DFT results

Calculations on cubic BaMgYTaO$_{6}$ (space group F-43m) with rMS-RPBEl yield a volume of 13.0 Å³ per atom.

With optB88-vdW, we obtain for MgO (space group Pm-3m) (at 4 GPa) a volume of 9.2 Å³ per atom. In experiments on MgO (Fm-3m) at ambient pressure, the volume is 9.33 Å³/atom (diffraction).